Simulation summary

When the (101) surface of marcasite-type RuSb2 (space group Pnnm) is calculated with r2SCAN (remark: on (101), nearest to Ru), the kinetic barrier to dissociative adsorption of H<sub>2</sub> gas with the r2SCAN meta-GGA is 0 eV.
We ran r2SCAN on ScRhO3 (space group Ibca) and found that its volume per atom is 11.4 A^3/atom.
We ran r2SCAN on Rh<sub>3</sub>Al<sub>4</sub> (space group Cmmm, #65) and found that its formation energy from the elements is -0.99 eV per atom.
We ran r2SCAN on HfW<sub>2</sub>O<sub>8</sub> (space group P2<sub>1</sub>3, #198) and found that its formation energy from the elements is -2.68 eV per atom.
We ran r2SCAN on a Be<sub>3</sub>Al<sub>4</sub>O<sub>9</sub>(121) slab (space group P-1, #2) and found that its surface energy is 1.48 J/m^2.
We ran r2SCAN on a MgW<sub>2</sub>N<sub>4</sub>(110) slab (space group Pnnm, #58) and found that its workfunction is 5.62 eV.
We ran an estimate of Ce³⁺'s light (PBEsol ΔSCF and a learned potential's force constants, scaled to measurement) on NaY2Al3Hf2O12 (space group I41/acd) and found that its estimated Ce³⁺ 5d–4f photoluminescence (PL) energy is 2.89 eV.
We ran an optimally tuned hybrid (PBE-based) on CaMgTe<sub>2</sub> (space group R-3m, #166) and found that its tuned short-range Fock exchange fraction α is 36.4 % and its spread of the WF selected for tuning is 3.04 Å².
When GeSiSe<sub>3</sub> (space group P2<sub>1</sub>/c, #14) is calculated with r2SCAN+D4, the formation energy from the elements is -0.28 eV per atom.
We ran r2SCAN on Ti<sub>3</sub>CdTlB<sub>4</sub> (space group R3m, #160) and found that its volume per atom is 12.4 A^3/atom.
When CaPd<sub>9</sub>Hg<sub>2</sub> (space group I4/mmm, #139) is calculated with r2SCAN, the crystallographic density D<sub>x</sub> is 11.78 g/cm³, the energy relative to competing phases is 30 meV/atom, the E<sub>coh</sub> is 3.60 eV per atom and the N(E<sub>F</sub>) is 0.93 per eV per atom.
We ran HSE06 on CsScTe<sub>2</sub> (space group P6<sub>3</sub>/mmc, #194) and found that its theoretical energy gap is 1.58 eV.
When SrRu2Ge2 (space group I4/mmm) is calculated with r2SCAN, the crystallographic density D<sub>x</sub> is 7.49 g/cm³, the energy relative to competing phases is -101 meV/atom, the E<sub>coh</sub> is 4.98 eV per atom and the N(E<sub>F</sub>) is 0.36 per eV per atom.
We ran r2SCAN+rVV10 on Gd<sub>5</sub>IrTe<sub>4</sub> (space group I4/m, #87) and found that its rigidity modulus is 34 GPa and its Young's modulus is 85 GPa.
When K<sub>2</sub>LuHfO<sub>3</sub>N (space group Pmn2<sub>1</sub>, #31) is calculated with r2SCAN+rVV10, the formation energy from the elements is -2.62 eV per atom.
We ran G₀W₀@r2SCAN (with r2SCAN's spin-orbit coupling added) on ZnGaAsTe (space group Pmn21) and found that its theoretical minimum direct band gap (G0W0+SOC) is 1.49 eV and its theoretical E<sub>g</sub>,dir − E<sub>g</sub> (G0W0+SOC) is 0.00 eV.
When Pt<sub>6</sub>Si<sub>2</sub>As (space group I4/mmm, #139) is calculated with r2SCAN, the crystallographic density D<sub>x</sub> is 14.95 g/cm³, the energy relative to competing phases is 64 meV/atom, the E<sub>coh</sub> is 5.70 eV per atom and the N(E<sub>F</sub>) is 0.27 per eV per atom.
When Li<sub>2</sub>ThGe<sub>2</sub> (space group I4/mmm, #139) is calculated with r2SCAN, the crystallographic density D<sub>x</sub> is 6.71 g/cm³, the energy relative to competing phases is -3 meV/atom, the E<sub>coh</sub> is 3.97 eV per atom and the N(E<sub>F</sub>) is 0.42 per eV per atom.
When LN-type ZnSnO<sub>3</sub> is calculated with r2SCAN, the compression modulus is 195 GPa.
We ran r2SCAN+U on a CrTi<sub>23</sub>O<sub>48</sub>(001) slab (space group P1, #1) and found that its ΔE_H* (anion site) is -1.17 eV.
We ran r2SCAN on Ta<sub>3</sub>V<sub>2</sub>BeSi<sub>3</sub> (space group P6<sub>3</sub>/mcm, #193) and found that its compression modulus is 218 GPa.
We ran r2SCAN on a Ta<sub>5</sub>C<sub>4</sub>(001) slab (space group I4/mmm, #139) and found that its workfunction is 3.21 eV.
When Tb<sub>2</sub>C<sub>2</sub>Te (space group C2/c, #15) is calculated with r2SCAN, the formation energy from the elements is -0.94 eV per atom.
We ran r2SCAN+U on Co<sub>2</sub>P<sub>2</sub>O<sub>7</sub> (space group P2<sub>1</sub>/c, #14) and found that its maximum local moment m<sub>max</sub> is 2.62 μB, its saturation magnetization is 0.00 T and its E(lowest non-FM order) − E(FM) is -3 meV per magnetic atom.